DFT results

crystal; symmetry; system; method; remark; result; measured
Ba2SrHf2TiO9; Cmmm; -; DFT-PBE; -; electron band mass 0.82 m_0; -
monoclinic ordered ZnS0.8Te0.2; Cm; P substitutional on S (PS) (site 2 of 4), site fraction 1/12; DFT-PBEsol; doubtful; "total spin moment per cell 0.219 Bohr magnetons; largest single-site spin moment (m_max) 0.040 Bohr magnetons"; -
ScInN2; P4/mmm; (110) surface, 11.4 Å film; DFT-PBEsol; -; ionization energy 3.87 eV; -
monoclinic ordered SnS0.6Se1.4; Cm; 2D form, number of layers: 1; PET-OMAD-S+D3(BJ) (machine-learned potential); -; cleavage energy 0.55 J/m²; -
monoclinic Mo-Re compound Mo4Re(1 0 0) slab; C2/m; 19.1 Å thick film; optB88-vdW; -; workfunction 3.86 eV; -
orthorhombic V-Co-Ag compound VCoAg; Imm2; -; DFT-PBE; "doubtful; without LO-TO splitting"; maximum zone-center phonon frequency (no LO-TO splitting) 266 1/cm; -
Si5GeP6; -; 2D form; DFT-r2SCAN; -; theoretical energy gap 2.10 eV; -
orthorhombic PtPdSi2 (platinum palladium silicide); Pmc21; (0 1 0) slab, 12.2 Å thick film; DFT-PBE; -; "mean NN distance 2.417 Å; z_max − z_min of the slab's atomic positions 10.93 Å; separation of the closest pair of atoms 2.382 Å"; -
cubic SrTiO3; Pm-3m; Ga substituting for Ti, 1 in 8; DFT-PBEsol; doubtful; "total spin moment per cell 0.238 Bohr magnetons; largest single-site spin moment (m_max) 0.019 Bohr magnetons"; -
rhombohedral Cs2PtCl3I3(11-20) slab; R3m; 4.0 Å thick film; DFT-PBE; -; theoretical energy gap 1.63 eV; -
monoclinic TiSnSe2Te2; Pm; neutral Sn-on-Ti antisite (SnTi), 24-atom cell, chemical potentials of the pure elements; DFT (LDA); doubtful: it includes the strain energy of another functional's geometry; ΔEf 2.05 eV; -
tetragonal In2BAlN4(1 0 0) slab; I-4; 6.8 Å thick film; revPBE+D3(BJ); doubtful; workfunction 4.78 eV; -
monoclinic Fe-Co-Ni compound Fe3Co2Ni3; Pm; -; EAM (force field); -; volume 11.2 A^3/atom; -
ZrGa3; I4/mmm; Ta substituting for Zr, 1 in 9; DFT-PBEsol; -; electronic density of states near the Fermi level (within about 0.4 eV) 0.277 states/eV per atom; -
zinc-blende titanium monocarbide(1 1 0) slab; F-43m; 11.6 Å thick film; DFT-HSE06; -; theoretical energy gap 0.80 eV; -
cinnabar cadmium telluride; -; Mn substitutional on Cd (MnCd), 8.33% Mn doping; DFT-PBEsol; -; "cell parameter a 4.502 Å; unit-cell edge length c 10.25 Å; average distance from the dopant site to its 4 nearest neighbors 2.716 Å; relative change in mean atomic volume -1.166 %"; -
cubic Co (cobalt); Fm-3m; (1 1 1) slab, 12.0 Å thick film; DFT-PBE; doubtful: it includes the strain energy of another functional's geometry; surface energy per unit area 2.07 J/m²; Co (Fm-3m): mean surface energy = 1.95 J/m² (solid-vapour, near melting point)
BiSbI6; -; sheet; PET-OMat-S (machine-learned potential); -; ω_max(Γ) of the simulation cell 155.0 1/cm; -
monoclinic ordered CdSe0.4Te0.6(0 1 0) slab; Cm; 6.9 Å thick film; DFT-PBE; -; ionization energy 5.41 eV; -
rhombohedral YScO3 (yttrium scandate); R-3; -; B3LYP; -; theoretical energy gap 6.53 eV; YScO3 (amorphous): band gap = 6.0 eV (film)
orthorhombic Si3CSn2(1 0 0) slab; Imm2; 11.2 Å thick film; DFT-PBEsol; doubtful; electronic density of states near the Fermi level (within about 0.2 eV) 0.102 states/eV per atom; -
ZrTiO4; Pmc21; neutral Ti vacancy, 24-atom cell; DFT-PBEsol; doubtful; "total spin moment per cell 2 Bohr magnetons; largest single-site spin moment (m_max) 0.603 Bohr magnetons"; -
rock-salt aluminum arsenide(0 0 1) slab; -; 13.1 Å thick film; PBEsol+SOC; -; workfunction 4.74 eV; -
monoclinic HfZrSiGeO8; Pm; -; DFT-PBE; doubtful; harmonic mean of the directional hole effective masses 3.110 m_0; -
C1b AuMnSn; -; -; DFT-PBEsol; -; "electronic density of states near the Fermi level (within about 0.4 eV) 0.280 states/eV per atom; spin polarization near the Fermi level 36.44 %; largest single-site spin moment (m_max) 3.908 Bohr magnetons"; ordered moment = 3.8 μB (for Mn)
trigonal GeSiCSn; P3m1; -; DFT-PBE; -; electronic density of states near the Fermi level (within about 0.2 eV) 0.044 states/eV per atom; -
orthorhombic ordered W0.25Mo0.75Te2; Pmm2; -; rev-vdW-DF2; -; formation energy -0.21 eV/atom; -
β-Ga2O3; C2/m; (100) surface, 11.9 Å film; DFT-PBE; doubtful: it includes the strain energy of another functional's geometry; surface energy per unit area 0.43 J/m²; -
orthorhombic BaZnOS (barium zinc oxysulfide); Cmcm; -; MACE-MPA-0 (machine-learned potential); -; formation energy -1.84 eV/atom; -
oP10-iron tetraboride(0 1 0) slab; -; 10.5 Å thick film; DFT-r2SCAN; doubtful: it includes the strain energy of another functional's geometry; surface energy per unit area 3.70 J/m²; -
trigonal ScCu3In2O6 (scandium copper indium oxide); P-3m1; Co substitutional on Cu (CoCu) (site 2 of 2), site fraction 1/9; DFT-PBEsol; -; "cell parameter a 3.276 Å; unit-cell edge length c 17.22 Å; average distance from the dopant site to its 2 nearest neighbors 1.796 Å; relative change in mean atomic volume 0.162 %"; -
rhombohedral ZnGeBr6; R3; 2D form, thickness of 2 layers; PBE+D3(BJ); -; ionization energy 6.90 eV; -